{"formula": "Ti3MoIr2", "sg": "Cmmm", "case": "+1% biaxial strain in the (001) plane, other dimensions held", "xc": "hybrid DFT (HSE06)", "mean density of states in a window of roughly ±0.2 eV centred on EF [states/eV per atom]": 0.173, "strain energy [meV per atom]": 5.310, "average in-plane stress (tensile positive) [GPa]": 5.623}
{"formula": "Ba-Y compound BaY", "sg": "Cmmm, orthorhombic", "xc": "hybrid DFT (HSE06)", "mean density of states in a window of roughly ±0.2 eV centred on EF [states/eV per atom]": 1.324, "avg. Fermi velocity vF [10⁵ m/s]": 2.784}
{"formula": "Sc2SiAl", "sg": "Pmma, orthorhombic", "case": "on the lattice of Sc2GaAl", "xc": "AM05", "mean density of states in a window of roughly ±0.2 eV centred on EF [states/eV per atom]": 0.830}
{"formula": "barium magnesium oxide (Ba3MgO)", "sg": "Pm-3m, cubic", "xc": "MS0", "mean density of states in a window of roughly ±0.2 eV centred on EF [states/eV per atom]": 0.885}
{"formula": "platinum ditelluride", "sg": "Pnnm, orthorhombic", "xc": "DFT (r2SCAN)", "mean density of states in a window of roughly ±0.2 eV centred on EF [states/eV per atom]": 0.656, "direction-averaged ωp [eV]": 3.663, "bulk resistivity × MFP, directional mean [10⁻¹⁶ Ω m²]": 17.91, "expt.": "PtTe2 (P-3m1): plasma energy = 3.43 eV (in the basal plane, at 10 K, from infrared reflectivity, on a single crystal)"}
{"formula": "Mo-Cu compound Mo2Cu", "sg": "I4/mmm, tetragonal", "case": "on the lattice of Mo2Al", "xc": "HISS", "mean density of states in a window of roughly ±0.2 eV centred on EF [states/eV per atom]": 0.668, "avg. Fermi velocity vF [10⁵ m/s]": 4.769}
{"formula": "Ti6GaSi", "sg": "P-6m2", "xc": "hybrid DFT (HSE06)", "mean density of states in a window of roughly ±0.2 eV centred on EF [states/eV per atom]": 0.401}
{"formula": "Co-Pt-Ni compound CoPt3Ni4", "sg": "P4/mmm, tetragonal", "xc": "PBEsol+SOC", "mean density of states in a window of roughly ±0.2 eV centred on EF [states/eV per atom]": 1.475, "maximum local spin moment [μ_B]": 1.800, "largest absolute orbital contribution to an atom's magnetic moment [μ_B]": 0.078}
{"formula": "Zr-Ti-Ag compound ZrTiAg", "sg": "I4mm, tetragonal", "case": "+2% uniaxial strain along [100]", "xc": "hybrid DFT (HSE06)", "mean density of states in a window of roughly ±0.2 eV centred on EF [states/eV per atom]": 0.351, "avg. Fermi velocity vF [10⁵ m/s]": 5.082, "strain energy [meV per atom]": 2.671, "stress along the uniaxial loading direction (positive for tension) [GPa]": 2.346}
{"formula": "In2B3AsBi4", "sg": "R3m, rhombohedral", "xc": "DFT (LDA)", "mean density of states in a window of roughly ±0.2 eV centred on EF [states/eV per atom]": 0.390}
{"formula": "Ti4FeNi", "sg": "P4/mmm", "xc": "hybrid DFT (HSE06)", "mean density of states in a window of roughly ±0.2 eV centred on EF [states/eV per atom]": 0.564}
{"formula": "calcium palladium silver phosphide (Ca2PdAgP2)", "sg": "P-6m2, hexagonal", "case": "on the lattice of Ca2PdCuP2", "xc": "rVV10", "mean density of states in a window of roughly ±0.2 eV centred on EF [states/eV per atom]": 0.196}
{"formula": "WTiSe2Te2", "sg": "P-6m2, hexagonal", "xc": "rVV10", "mean density of states in a window of roughly ±0.2 eV centred on EF [states/eV per atom]": 0.412}
{"formula": "Ta-Cr-Ir compound Ta2CrIr", "sg": "P4/mmm, tetragonal", "case": "at 8 GPa", "xc": "DFT-PBEsol", "mean density of states in a window of roughly ±0.2 eV centred on EF [states/eV per atom]": 0.645, "avg. Fermi velocity vF [10⁵ m/s]": 4.012}
{"formula": "BePb2SnTe4", "sg": "P2/m", "xc": "AM05", "mean density of states in a window of roughly ±0.2 eV centred on EF [states/eV per atom]": 0.080}
{"formula": "Y-Pt-Cu-Al compound Y2Pt3CuAl2", "sg": "P3m1, trigonal", "xc": "r2SCAN+rVV10", "mean density of states in a window of roughly ±0.2 eV centred on EF [states/eV per atom]": 0.502}